Benchmark for Tm2O3 (Ia-3)

Shear modulus: calculated: r²SCAN 75 GPa | experiment: 62.91 GPa (Mn2O3 type, polycrystal, 293 K, 96% dense, resonance); 69.4 GPa (on a polycrystal); 69.39 GPa (sonic resonance)
Formation energy: calculated: HSE -3.803 eV/atom; r²SCAN -4.013 eV/atom | experiment: -1888.7 kJ/mol, or -3.915 eV/atom (formation enthalpy, cubic, 298 K); -451.8 kcal/mol, or -3.918 eV/atom (formation enthalpy, 298 K, combustion calorimetry); -1889 kJ/mol, or -3.916 eV/atom (formation enthalpy, powder, 298.15 K, calorimetry)
Bulk modulus: calculated: r²SCAN 166 GPa | experiment: 130 GPa (293 K); 147 GPa (polycrystal, compiled measured moduli)
Young's modulus: calculated: r²SCAN 196 GPa | experiment: 179.2 GPa (sonic resonance); 185 GPa (polycrystal, compiled measured moduli)
Static dielectric constant: calculated: r²SCAN 12.2 | experiment: 12.6 (polycrystal, 298 K)
Lattice thermal conductivity at 300 K: calculated: r²SCAN 14 W/(m K) | experiment: 9.64 W/(m K) (thermal conductivity, 300 K)